Crystal & Symmetry & System & Method & Remark & Result & lab value \\
\hline
ordered Zn$_{0.5}$Cd$_{0.5}$S$_{0.25}$Se$_{0.25}$Te$_{0.5}$ & Amm2, orthorhombic & -2.4% biaxial strain parallel to (001) & DFT (PBEsol) & - & hole mass (harmonic mean over directions) 0.136 m_e; energy relative to the unstrained cell 6.157 meV/atom; mean in-plane stress, positive in tension -1.465 GPa & - \\
ZnRh$_{7}$ & Fm$\bar{3}$m & - & HSE06 hybrid DFT & - & energy of formation -0.1 eV per atom & - \\
ordered Sr$_{0.25}$Ca$_{0.75}$O & Pm$\bar{3}$m & - & WC & - & theoretical smallest direct gap 3.306 eV & - \\
Pb5Ge2Sn3 & Imm2 & +2% biaxial strain in the (010) plane & WC & - & theoretical band gap 0.0 eV & - \\
HfZr2S2Te4 & Cm & - & r2SCAN+D3(BJ) & - & lattice constant a 20.10 Å; lattice constant b 3.878 Å; lattice constant c 6.585 Å; density 6.054 g/cm³; mean distance to the nearest neighbour 2.692 Å; β of the conventional cell 91.15 ° & - \\
ε-tantalum mononitride & P$\bar{6}$2m & +2.4% shear strain between [1-100] and [11-20] & SCAN & - & density of states within about 0.2 eV of the Fermi level 0.092 states/eV per atom & - \\
Bi$_{3}$Cd$_{4}$Cs & P4/mmm & - & TM & - & density of states within about 0.2 eV of the Fermi level 0.146 states/eV per atom & - \\
In$_{5}$FeY & P4/mmm & - & AM05 & - & density of states within about 0.4 eV of the Fermi level 0.481 states/eV per atom; largest spin moment on one atom 1.744 μB & - \\
AgPtF$_{6}$ & R$\bar{3}$ & at 4 GPa & PET-MAD-S 1.6 (machine-learned potential) & - & volume 13 Å³ per atom & - \\
Cs2CaZn2S4 & C2/m & on the lattice of Cs2CaCd2S4 & PET-OMAD-S (machine-learned potential) & - & shear modulus (Hill average) 13.77 GPa; Young's modulus (Hill average) 33.48 GPa; Poisson's ratio (Hill average) 0.215; longitudinal speed of sound in a polycrystal 3.188 km/s; transverse speed of sound in a polycrystal 1.920 km/s; elastic Debye temperature 208.4 K & - \\
FeRhCaAsP & Imm2 & +0.75% shear strain between [010] and [001] & MS2 & - & density of states within about 0.2 eV of the Fermi level 0.400 states/eV per atom & - \\
GaCoMn & I4mm & - & HSE06 hybrid DFT & doubtful & volume 14 Å³ per atom & - \\
Zr2AgAuCd4 & Amm2 & - & MACE-MPA-0 (machine-learned potential) & - & energy of formation -0.2 eV per atom & - \\
Pd$_{2}$RuSi$_{4}$ & R$\bar{3}$m & on the lattice of RuNi2Si4 & DFT-LDA & - & density of states within about 0.2 eV of the Fermi level 0.329 states/eV per atom & - \\
K2TaBr6 & Fm-3m & +0.75% biaxial strain in the (001) plane & r2SCAN meta-GGA & - & density 4.241 g/cm³; mean distance to the nearest neighbour 2.814 Å; shortest distance from Ta to its first shell of neighbours 2.556 Å; longest distance from Ta to its first shell of neighbours 2.564 Å; strain normal to the (001) plane -0.834 % & - \\
ordered W$_{0.25}$Mo$_{0.75}$N & C2/m & +2% uniaxial strain along [001] & r2SCAN meta-GGA & - & longest distance from N to its first shell of neighbours 2.246 Å; mean transverse strain -0.455 % & - \\
ordered PbSe$_{0.5}$Te$_{0.5}$ & Pmn2$_{1}$ & - & HSE06 hybrid DFT & - & theoretical smallest direct gap 0.891 eV & PbSe0.5Te0.5 (alloy, Fm-3m): band gap = 0.3 eV (300 K, optical gap) \\
Rh$_{2}$Ni$_{2}$WNb & Imm2 & - & RPA@r2SCAN & - & energy of formation 0.0 eV per atom & - \\
C6H6Se6 & P21/c & - & PBEsol+D3 & - & mean electron mass 2.03 electron masses & - \\
Ni$_{4}$SrBa$_{3}$O$_{8}$ & Imm2 & -0.5% uniaxial strain along [001] & DFT (PBEsol) & - & volume 15 Å³ per atom & - \\
CrLi$_{2}$Br$_{4}$ & C2/m & - & r2SCAN meta-GGA & - & hole mass (harmonic mean over directions) 3.202 m_e; largest spin moment on one atom 3.784 μB & - \\
AgNi2InSb & P3m1 & - & mBEEF & - & volume 17 Å³ per atom & - \\
PbGe$_{2}$F$_{6}$ & C2/m & - & SevenNet-l3i5 (machine-learned potential) & doubtful: it relaxed to a cell whose proportions differ from the given one's by over 8%; without LO-TO splitting & top optical phonon 431 cm⁻¹ & - \\
Co$_{3}$Mn & P$\bar{6}$m2 & - & DFT (PBEsol) & doubtful & density 9.510 g/cm³; mean distance to the nearest neighbour 2.400 Å; lattice constant a 2.446 Å; lattice constant c 7.810 Å; mean distance from the Mn site to its 12 nearest neighbours 2.418 Å & - \\